Calculated properties

r2SCAN gives In2Ga2As3P (P3m1, #156) an atomic volume of 25 Å³ per atom.
LDA gives ZnO (P42/mmc, #131) an atomic volume of 11 Å³ per atom. In experiments on ZnO (P63mc), the volume is 11.90 Å³/atom (298 K, diffraction).
MACE-MPA-0 (machine-learned potential) gives AuAg3In2 (P-6m2, #187) (ε_biax = +2.4% in the (0001) plane) an atomic volume of 20 Å³ per atom.
AM05 gives CdZnS2 (P3m1, #156) (ε_[0001] = +1%, uniaxial) an atomic volume of 23 Å³ per atom.
r2SCAN gives pyrochlore Sc2Si2O7 (under 6 GPa pressure) an atomic volume of 9 Å³ per atom. Experiment gives Sc2Si2O7 (C2/m) at ambient pressure a volume of 11.47 Å³/atom (diffraction).
PBE predicts that cubic Cs2NaFeF6 (Fm-3m, #225) has an atomic volume of 17 Å³ per atom. As measured, it has a volume of 16.68 Å³/atom (diffraction).
PBE gives LiZnPS4 (I-4, #82) (under 0.5 GPa pressure) an atomic volume of 22 Å³ per atom. When LiZnPS4 (I-4) at ambient pressure is measured, the volume is 20.96 Å³/atom (diffraction).
PBEsol gives TiPtSi (Pnma, #62) an atomic volume of 15 Å³ per atom.
PBEsol predicts that ErNi2B2C (I4/mmm) has an atomic volume of 10 Å³ per atom.
non-SCC DFTB (tight binding) predicts that α-quartz SiO2 (under 10 GPa pressure) has an atomic volume of 10 Å³ per atom. When SiO2 (P3121) at ambient pressure is measured, the volume is 12.58 Å³/atom (diffraction).
PET-MAD-S 1.6 (machine-learned potential) predicts that Cu2NF (P-4m2) (-2.4% biaxial strain in the (001) plane) has an atomic volume of 11 Å³ per atom.
SevenNet-0 (machine-learned potential) predicts that TiHfC2 (R3m) has an atomic volume of 15 Å³ per atom.
LDA predicts that GeSnO3 (Pm-3m, #221) has an atomic volume of 13 Å³ per atom.
r2SCAN predicts that Ru2Co2NiSi10 (R3m, #160) has an atomic volume of 13 Å³ per atom.
MACE-MPA-0+D3(BJ) (machine-learned potential) gives TiPBr (P3m1, #156) an atomic volume of 23 Å³ per atom.
rigid-ion Morse (force field) predicts that ZrTiO4 (Pmn21, #31) (ε_[100] = +1%, uniaxial) has an atomic volume of 19 Å³ per atom.